Calculated properties

We ran HSE06@PBE on alpha-NaS [P-62m, hexagonal] (pressure: 1 GPa) and found that its computed band gap is 1.86 eV. When InFe3O6 [R3, rhombohedral] (-1% isotropic strain within the (0001) plane) is calculated with PBEsol, the total magnetic moment per atom is 0.50 Bohr magnetons per atom. When Mg4Ni3Ge [R32, rhombohedral] is calculated with PBE, the total magnetic moment per atom is 0.00 Bohr magnetons per atom. We ran PW91 on Al2B2N3Sb [P3m1, trigonal] (pressure: 20 GPa) and found that its electronic DOS in a window of about ±0.2 eV centered on the Fermi energy is 0.146 states/eV per atom. We ran LDA on ZrWSn2Se4S4 [C2/m, monoclinic] (-0.75% isotropic strain within the (100) plane) and found that its ΔE vs. the undeformed cell is 0.575 meV atom⁻¹ and its mean biaxial stress (tension positive) is -0.547 GPa. We ran HSE06@PBE on La4N2Se3 [Pnnm, orthorhombic] (keeping the La4N2S3 lattice) and found that its computed band gap is 1.87 eV. Measurements on unstrained In2O3 (Ia-3) find an electron mass of 0.3 m_e (density-of-states). We ran PBE on corundum-type In2O3 [R-3c, rhombohedral] (-3% uniaxial strain parallel to [0001]) and found that its conduction-band effective mass is 0.16 m₀. We ran LDA on CoPbH3 [Cmcm, orthorhombic] ((010) biaxial strain, ε_∥ = +2.4%, ε_⊥ = 0) and found that its electronic DOS in a window of about ±0.2 eV centered on the Fermi energy is 0.407 states/eV per atom, its ΔE vs. the undeformed cell is 6.722 meV atom⁻¹ and its mean biaxial stress (tension positive) is 4.271 GPa. We ran HSE06@PBE on ordered Hf0.75Zr0.25O2 [P1, triclinic] ((001) biaxial strain, ε_∥ = +1.5%, ε_⊥ = 0) and found that its computed lowest direct bandgap is 6.280 eV. We ran PET-OMAD-S (machine-learned potential) on Hf2ZrTiO8 [C222] (+1.6% uniaxial strain along [001]) and found that its V/N is 13.3 Å³/atom. We ran PBEsol on VH [Fm-3m, cubic] (keeping the CoH lattice) (remark: without LO-TO splitting) and found that its highest optical phonon frequency at Γ is 1400 cm^-1. When ordered Ga0.625Al0.375As0.5Sb0.5 [Cm, monoclinic] (-1% uniaxial strain parallel to [100]) is calculated with LDA, the ΔE vs. the undeformed cell is 0.926 meV atom⁻¹ and the stress along the uniaxial loading direction (positive for tension) is -1.115 GPa. When cubic CsO4Cl (-1% uniaxial strain parallel to [110]) is calculated with PBE+D3(BJ), the computed lowest direct bandgap is 5.396 eV. We ran PBE+U on CoFe2O4 [Fd-3m, cubic] (+1.5% isotropic strain within the (001) plane) and found that its computed band gap is 0.66 eV. We ran PBE on TaNb2N3 [C2/m, monoclinic] and found that its shortest N nearest-neighbour distance is 2.161 angstrom and its distance from nitrogen to the furthest atom in its first coordination sphere is 2.290 angstrom. When ScNbO2 [R-3m, rhombohedral] is calculated with MACE-MPA-0 (machine-learned potential), the incompressibility is 270 GPa. We ran MACE-MPA-0 (machine-learned potential) on Co2Ag3Cu11 [P3m1, trigonal] (remark: without LO-TO splitting) and found that its highest optical phonon frequency at Γ is 234 cm^-1. We ran PET-OMAD-S (machine-learned potential) on ordered Cd0.5Hg0.5Se [P3m1, trigonal] (+1.2% uniaxial strain parallel to [1-100]) (remark: without LO-TO splitting) and found that its highest optical phonon frequency at Γ is 179 cm^-1. When ordered PbHf0.5Ti0.5O3 [R3m, rhombohedral] is calculated with PBE, the minimum optical phonon frequency ω_min at the Γ point (imaginary modes negative) is -43.21 cm^-1, the ⟨ε_∞⟩ is 6.680, the long-wavelength refractive index n_∞ averaged over polarisation directions is 2.584 and the n_e − n_o is -0.088. Measurements on PbSnO3 (Fd-3m) find a band gap of 2.8 eV (powder, UV-vis diffuse reflectance). When PbSnO3 [P4/mbm, tetragonal] is calculated with HSE06@PBE, the computed band gap is 2.44 eV. When TiO2 (P42/mnm) is measured, the volume is 10.39 Å³/atom (300 K, diffraction). We ran PET-OMAD-S (machine-learned potential) on TiO2-II [Pbcn, orthorhombic] and found that its V/N is 10.1 Å³/atom. When half-Heusler YPtBi (under uniaxial strain of +1.6% in the [001] direction, other dimensions fixed) is calculated with PBEsol, the ΔE vs. the undeformed cell is 2.958 meV atom⁻¹ and the stress along the uniaxial loading direction (positive for tension) is 2.424 GPa. We ran HSE06@PBE on AlB2N3 [Cm, monoclinic] (+2.4% isotropic strain within the (001) plane) and found that its computed lowest direct bandgap is 4.557 eV. When MnFe2Pd2Ni7 [P4mm, tetragonal] (-1% isotropic strain within the (001) plane) is calculated with PBEsol, the electronic DOS in a window of about ±0.4 eV centered on the Fermi energy is 0.806 states/eV per atom, the spin polarisation in the vicinity of the Fermi level is -41.00 %, the maximum local spin moment is 3.428 μB, the ΔE vs. the undeformed cell is 1.913 meV atom⁻¹ and the mean biaxial stress (tension positive) is -2.712 GPa.